formula; symmetry; system; functional; remark; result; observed
tetragonal FeMn; P4/mmm, No. 123; +0.8% [001] uniaxial strain; PBEsol; "doubtful; without LO-TO splitting"; top zone-centre optical mode 171 1/cm; -
trigonal Zn3MgS4; P3m1, No. 156; (0001) in-plane biaxial strain of +0.75%; HSE06; -; computed direct band gap 3.557 eV; Zn0.75Mg0.25S (alloy, P63mc): band gap = 3.95 eV (film, 300 K, optical transmission)
Sn2GeSiO8; Pm; +1.5% biaxial strain in the (001) plane, other dimensions held; r²SCAN+rVV10; -; electron effective mass m* 0.22 m0; -
tetragonal CrBaS2; P4/nmm, No. 129; -; PBEsol; doubtful; "DOS within ~0.2 eV of EF 0.138 states/eV per atom; spin polarisation near the Fermi level 60.72 %"; -